Simulation summary

compound, space group, system, theory, remark, result, measured
MgZn2O3, Cm, -2% biaxial strain in the (001) plane, LDA, -, calculated lowest direct bandgap 1.481 eV, "MgZn2O3 (alloy, P63mc): band gap = 3.99 eV (film, optical transmission)"
CdInScO4, R3m, -, SevenNet-l3i5 (machine-learned potential), -, formation energy from the elements -2.06 eV atom⁻¹, -
Zn2SSe, P3m1, -, PBE+SOC, without LO-TO splitting, top zone-centre optical mode 285 cm^-1, -
hexagonal-diamond germanium, P6_3/mmc, -, PBE, -, lowest optical-branch frequency at the BZ center (negative for an imaginary mode) 48.32 cm^-1, -